crystal	space group	case	experimental value	functional	remark	theoretical E_g [eV]
CuInSn2	P4/mmm	(110) surface, 6.8 Å film	-	HSEsol	-	0.00
BaMo₃Se₃(10-10) surface	P6₃/m, hexagonal	7.7 Å thick	-	DFT-PBEsol	-	0.00
MgAg3Ga3	-	(10-11) film, about 13 Å thick (on the ordered crystal's own axes), with Li for the outermost Ag	-	DFT-HSE06	-	0.00
NiP₂Si(11-20) surface	P3m1, trigonal	5.2 Å thick	-	DFT-PBEsol	-	0.00
HfCo6Zn5	Cmmm	-	-	DFT-r2SCAN	-	0.00
At₆Cs₂Po(111) surface	Fm-3m, cubic	13.8 Å thick	-	DFT-r2SCAN	-	1.34
CuPd₂Pt(001) surface	Cmcm, orthorhombic	9.6 Å thick	-	r²SCAN+D3(BJ)	-	0.00
Cd3Hg2SeTe4	R3m	-	-	DFT-r2SCAN	-	0.23
A-type O₃Tb₂(0001) surface	-	5.8 Å thick	bulk O3Tb2 (Ia-3): band gap = 3.8 eV (optical edge)	DFT-HSE06	doubtful	4.38
AsS₂Y₃(10-10) surface	P-3m1, trigonal	10.2 Å thick	-	DFT-HSE06	-	0.00
BeCu2I4	I-42m	(101) surface, 10.5 Å film	-	DFT (LDA)	-	2.10
Nb₂Rh₃Zn(110) surface	P4/mmm, tetragonal	8.1 Å thick	-	v2-sregTM	-	0.00
Ag₂Au₅	C2/c, monoclinic	-	-	SG4	-	0.00
Co4Rh2Ni5	P1	-	-	DFT-PBEsol	-	0.00
I₂PdSe₆	P-1, triclinic	two-dimensional structure, 2-layer slab	-	EV93	-	1.14
As₂Fe₄Sc	P4₂/mnm, tetragonal	-	-	DFT-PBEsol	-	0.00
IrPt₈(110) surface	I4/mmm, tetragonal	11.7 Å thick	-	WC	-	0.00
ZrFeRhGa	F-43m	(110) surface, 4.3 Å film	-	DFT-r2SCAN	-	0.00
BaYCo4P4	P4/mmm	(101) surface, 14.1 Å film	-	HISS	-	0.00
ordered InTe₀.₅Se₀.₅	P-3m1, trigonal	two-dimensional structure, 1L	-	GW (G0W0 from HSE06)	-	2.64
AsBaO₆V(11-20) surface	P312, trigonal	10.0 Å thick	-	HISS	-	4.64
MgZr2In	I4/mmm	(100) surface, 4.4 Å film	-	DFT-r2SCAN	-	0.00
CaMg₅Sn₆	-	film with its surfaces parallel to the (010) planes, t_film ≈ 14 Å, surface ∥ parent {110}_tet, Li replacing the outermost Mg	-	HSE03	-	0.00
GeHf₂Si₂TiZr₃	Amm2, orthorhombic	-	-	DFT-r2SCAN	-	0.00
ordered Ba₃Si₀.₅Ge₀.₅O	I-42m, tetragonal	-	-	DFT-HSE06	-	0.34
B₃C₅CeU₃	Pmm2, orthorhombic	-	-	MS-B86bl	-	0.00
ordered Sn₀.₂₅Ge₀.₇₅S₀.₂₅Se₀.₇₅	Pm, monoclinic	-	-	HSEsol	-	0.00
PdAsO4	I41md	(110) surface, 6.9 Å film	-	HSEsol	-	0.00
Al₂Sc(11-20) surface	P6/mmm, hexagonal	11.1 Å thick	bulk Al2Sc (C15 (Cu2Mg type), Fd-3m): band gap = 0 eV (a metal, no gap)	DFT-HSE06	-	0.00
As₅Cu₄U₂(101) surface	I4/mmm, tetragonal	11.7 Å thick	-	DFT (LDA)	-	0.00
InLaPdPt(11-20) surface	R3m, rhombohedral	4.6 Å thick	-	DFT-r2SCAN	-	0.00
In₅NiPd₆(001) surface	Immm, orthorhombic	19.4 Å thick	-	r²SCAN+rVV10	-	0.00